According to r²SCAN, Ta$_{2}$ZrHfCr$_{2}$C$_{6}$ [Pmm2] (superlattice, 1/1 stacking) has a magnetic moment of 0.40 μB/atom.
At the GGA-PBEsol level, PtNiCoFe [Pm] (superlattice, 2/2 stacking) shows a magnetic moment of 1.37 μB/atom. Measurements on PtNiCoFe (alloy, Fm-3m) find a saturation moment per atom of 1.452 μB (50 K, isothermal magnetization).
According to GGA-PBEsol, GaAlCo$_{2}$Cr$_{2}$ [Amm2] (superlattice, 1/1 stacking) has a formation energy per atom of -0.16 eV/atom.
According to r²SCAN, Au$_{2}$Ti$_{3}$Hf$_{3}$ [Pmmm] (superlattice, 1/1 stacking) has a V/N of 18.9 A^3/atom.
According to HSE, Ga2SbAs [P3m1] (3 + 3 superlattice) has a theoretical bandgap of 0.00 eV. In experiments on GaAs0.5Sb0.5 (alloy, F-43m), the band gap is 0.81 eV.
According to GGA-PBEsol, Pd3Cd [P63/mmc] has a mean density of states in a window of roughly ±0.4 eV centred on E$_{F}$ of 0.868 states/eV per atom.
At the r²SCAN level, CdAuSc$_{2}$ [P4/mmm] shows a V/N of 20.5 A^3/atom.
At the HSE level, Sn2MoWO8 [Imm2] (1 + 1 superlattice) shows a magnetic moment of 0.33 μB/atom.
According to GGA-PBEsol, niobium monosulfide [P$\bar{6}$m2] has a formation energy per atom of -1.09 eV/atom.
At the GGA-PBEsol level, NaKTe [P4/nmm] shows a bulk modulus K of 18 GPa.
At the r²SCAN level, Y$_{6}$AsPTe$_{4}$ [P2$_{1}$/m] (superlattice, 2/2 stacking) shows a mean density of states in a window of roughly ±0.4 eV centred on E$_{F}$ of 0.475 states/eV per atom.
According to optB88-vdW, Cu$_{2}$Zr$_{2}$SiGeP$_{2}$ [P$\bar{4}$m2] (superlattice, 1/1 stacking) has a mean density of states in a window of roughly ±0.4 eV centred on E$_{F}$ of 0.189 states/eV per atom.
At the r²SCAN level, WRuO$_{4}$ [P$\bar{4}$2$_{1}$m] (superlattice, 2/2 stacking) shows a G$_{VRH}$ of 105.6 GPa, a Hill-averaged Young's modulus of 281.4 GPa, a Hill-averaged Poisson ratio of 0.333, a v$_{L}$ (polycrystal) of 6.894 km s⁻¹, an aggregate shear-wave velocity V$_{S}$ of 3.453 km s⁻¹ and a Debye characteristic temperature from elastic data of 520.0 K.
At the GGA-PBEsol level, Hf2NiCu3Al2 [P3m1] shows a formation energy per atom of -0.43 eV/atom.
At the MACE-MPA-0 (machine-learned potential) level, Mo$_{6}$NbTa [P4/mmm] (superlattice, 1/1 stacking) shows a G$_{VRH}$ of 101.9 GPa, a Hill-averaged Young's modulus of 273.7 GPa, an elastic tensor component C$_{11}$ of 413.2 GPa, an elastic tensor component C$_{12}$ of 275.3 GPa, an elastic tensor component C$_{13}$ of 181.0 GPa and an elastic tensor component C$_{33}$ of 517.6 GPa.
At the PET-OMat-S (machine-learned potential) level, wurtzite-derived zinc antimony nitride shows a V/N of 13.4 A^3/atom.
At the TM level, Pt2Mg3Ag3 [R-3m] (1 + 1 superlattice) shows a mean density of states in a window of roughly ±0.4 eV centred on E$_{F}$ of 0.362 states/eV per atom.
At the HISS level, MoCoTa [Imma] (superlattice, 1/1 stacking) shows a mean density of states in a window of roughly ±0.4 eV centred on E$_{F}$ of 0.630 states/eV per atom.
At the MS0 level, Au$_{2}$Li [Fd$\bar{3}$m] shows a formation energy per atom of -0.41 eV/atom.
According to GGA-PBEsol, SnTi$_{2}$ [P6$_{3}$/mmc] has a mean density of states in a window of roughly ±0.4 eV centred on E$_{F}$ of 0.909 states/eV per atom.
At the LDA+SOC level, ZnAlAu [P4/nmm] (superlattice, 1/1 stacking) shows a mean density of states in a window of roughly ±0.4 eV centred on E$_{F}$ of 0.345 states/eV per atom.
According to GGA-PBEsol, AlGaO$_{2}$ [R$\bar{3}$m] has a mean density of states in a window of roughly ±0.4 eV centred on E$_{F}$ of 0.033 states/eV per atom.
At the PET-MAD-S 1.6 (machine-learned potential) level, galena (lead sulfide) shows a V/N of 26.8 A^3/atom. Measurements on PbS (Fm-3m) find a volume of 25.91 Å³/atom (150 K, diffraction).
According to GGA-PBEsol, α-tantalum hemicarbide has an elastic tensor component C$_{33}$ of 522.4 GPa, an elastic tensor component C$_{44}$ of 137.6 GPa, a Hill-averaged Poisson ratio of 0.269, a v$_{L}$ (polycrystal) of 5.571 km s⁻¹, an aggregate shear-wave velocity V$_{S}$ of 3.132 km s⁻¹ and a Debye characteristic temperature from elastic data of 434.6 K.
At the GGA-PBEsol level, PtTiSi [Pnma] shows a formation energy per atom of -1.08 eV/atom.
According to r²SCAN, NiGaV$_{6}$ [Pm$\bar{3}$] (superlattice, 1/1 stacking) has a V/N of 13.0 A^3/atom.
At the HSE level, In$_{4}$AuRh [P4/mmm] shows a mean density of states in a window of roughly ±0.4 eV centred on E$_{F}$ of 0.360 states/eV per atom.
According to rSCAN, zirconium monosulfide [P6$_{3}$/mmc] has a mean density of states in a window of roughly ±0.4 eV centred on E$_{F}$ of 0.383 states/eV per atom.
At the HSE level, PtGeTe [P2$_{1}$3] shows a V/N of 20.4 A^3/atom.
According to HSE, hcp Pd [P63/mmc] has a theoretical bandgap of 0.00 eV. Experiment gives Pd (phase not stated) a band gap of 0 eV (a metal, no gap).
According to optB86b-vdW, inverse Heusler Mn2CoGe [F-43m] has a theoretical bandgap of 0.00 eV.
At the PBEsol+DMFT level, CoTeS [Pmn2$_{1}$] shows a maximum equal-time d-shell moment of 1.480 μB.